First-principles data

[DFT (PBEsol)] scandium indium aluminum nitride Sc2In3AlN6 [No. 25], at 4 GPa: cell parameter a = 3.153 Å, b-axis lattice constant = 4.512 Å, lattice constant c = 9.493 Å, density = 6.706 g cm⁻³, ⟨dNN⟩ = 2.186 Å
[PBE+U] Co3TeO6 [No. 2]: cell parameter a = 6.124 Å, b-axis lattice constant = 6.129 Å, lattice constant c = 6.150 Å
[DFT (PBE)] CsBa2AsBr2 [No. 187], +1.5% biaxial strain in the (0001) plane: cell parameter a = 4.790 Å, lattice constant c = 13.02 Å, density = 4.125 g cm⁻³, ⟨dNN⟩ = 3.465 Å, minimum first-shell distance around As = 3.311 Å, largest As–ligand distance in the first coordination shell = 3.311 Å
[DFT (PBEsol)] cerium ruthenium silicide CeRu2Si2 [No. 139]: cell parameter a = 4.155 Å, lattice constant c = 9.595 Å, density = 7.989 g cm⁻³, ⟨dNN⟩ = 2.530 Å, minimum first-shell distance around Si = 2.369 Å, largest Si–ligand distance in the first coordination shell = 2.519 Å; vs observed: a = 4.197, c = 9.797 Å (body-centred tetragonal ThCr2Si2 type, diffraction)
[PBE+U] Eu3Rh9Pb3Ge2 [P-62m]: cell parameter a = 10.06 Å, lattice constant c = 3.663 Å
[r2SCAN meta-GGA] Al4HfTiO10 [Amm2], +1.2% biaxial strain in the (001) plane: cell parameter a = 10.03 Å, b-axis lattice constant = 3.653 Å, lattice constant c = 9.360 Å, density = 4.786 g cm⁻³, ⟨dNN⟩ = 1.869 Å, minimum first-shell distance around O = 1.800 Å
[r2SCAN meta-GGA] NaLiSn4As4 [P2/m], +1.6% biaxial strain in the (001) plane: cell parameter a = 7.081 Å, b-axis lattice constant = 4.062 Å, lattice constant c = 9.120 Å, density = 5.246 g cm⁻³, ⟨dNN⟩ = 2.759 Å, minimum first-shell distance around As = 2.698 Å
[DFT (PBEsol)] Co-Ga compound CoGa3 [No. 136], -1% uniaxial strain along [001]: cell parameter a = 6.184 Å, lattice constant c = 6.289 Å, density = 7.404 g cm⁻³, ⟨dNN⟩ = 2.340 Å, minimum first-shell distance around Ga = 2.339 Å, largest Ga–ligand distance in the first coordination shell = 2.843 Å; vs observed: unstrained CoGa3 (CoGa3 type, tP16, P42/mnm): a = 6.26, c = 6.48 Å